DFT results

SrGeB2O6 (P1) | r²SCAN | E_f: -2.55 eV atom⁻¹
Sc2Ni2Sn (#71) | r²SCAN | volume per atom: 17.1 Å³ per atom [experiment: Sc2Ni2Sn (P4/mbm): volume 17.00 Å³/atom (diffraction)]
Li3CuS2 (#72) | HSE06 | E_f: -1.18 eV atom⁻¹
Pb2(SO4)F2 (lead fluoride sulfate) (#15) | HSE06 | calculated E_g: 5.05 eV
BaPo(BO3)2 (#148) | r²SCAN | volume per atom: 14.3 Å³ per atom
RbIr2P2 (#139) | r²SCAN | magnetization M: 0.00 μB per atom
BiPO4 (bismuth phosphate) (#5), gap: HSE06 | the Bethe-Salpeter equation (on r2SCAN's bands, from HSE06's gap) | first optically allowed excitonic transition energy (using the HSE06 bandgap): 4.67 eV
Mg2(CO3)I2 (#150) | r²SCAN | magnetization M: 0.00 μB per atom
RhCuH2 (#166) | r²SCAN | mass density: 8.19 g/cc | formation energy with respect to competing phases: 64 meV atom⁻¹ | cohesive energy: 3.46 eV atom⁻¹ | electronic density of states at the Fermi level N(E_F): 0.24 per eV per atom
Ti3O2F (#123) | r²SCAN | volume per atom: 11.7 Å³ per atom
CsLuO2 (#146) | r²SCAN | E_f: -2.79 eV atom⁻¹
HgGaF4 (P-1) | HSE06, on the structure from r2SCAN, of the electrons alone, at long wavelengths | HSE06-calculated refractive-index anisotropy Δn: 0.257 | HSE06 refractive index: 1.623
MgTlSb (#62) | r2SCAN+rVV10 | minimum optical vibrational frequency: 28 cm-1 | maximum zone-center phonon frequency with LO-TO splitting: 243 cm-1
beta-thorium tetrachloride | r2SCAN+rVV10 | mass density: 4.60 g/cc | formation energy with respect to competing phases: 14 meV atom⁻¹ | cohesive energy: 4.89 eV atom⁻¹ [experiment: density 4.59 g/cm³ (288 to 298 K), cohesive energy 4.75 eV per atom (heats of formation)]
LiRaF3 (#166) | r2SCAN+rVV10 | magnetization M: 0.00 μB per atom
LiCuZnS2 (#156) | r²SCAN | E_f: -0.85 eV atom⁻¹
Au2S (gold(I) sulfide) (#224) | r2SCAN+rVV10 | mass density: 9.78 g/cc | cohesive energy: 3.60 eV atom⁻¹ [experiment: density 11 g/cm³ (cubic, 298 K)]
calcium-intercalated graphite (CaC6) | r2SCAN with the coupling to phonons | linear specific heat coefficient at the r2SCAN level: 6.09 mJ/(mol K²)
Rb2GaF7 (#123) | HSE06 | magnetization M: 0.00 μB per atom
SrCu4Sb2 (#166) | r²SCAN | calculated E_g: 0.00 eV
Mg3Cd (#139) | r²SCAN | mass density: 3.56 g/cc | formation energy with respect to competing phases: 25 meV atom⁻¹ | cohesive energy: 1.60 eV atom⁻¹ | electronic density of states at the Fermi level N(E_F): 0.38 per eV per atom
ThIr2B2C (#139) | phonons alone in r2SCAN, at 300 K | electron MFP at 300 K from r²SCAN: 12.9 nm
ThIrAu (#139) | PBEsol | electrical resistivity of a square nanowire 8 nm wide at 300 K: 21.3 μΩ cm
Ti2TcIn (P4/mmm) | linear response in r2SCAN | λ: 0.19